Li2B2S5 (Cmcm): theory against experiment

Volume: expt.: 19.45 Å³/atom (diffraction) | calculated: r²SCAN+rVV10 19.19 Å³/atom; r2SCAN 19.84 Å³/atom; PBEsol 19.2 Å³/atom; PBE 20.55 Å³/atom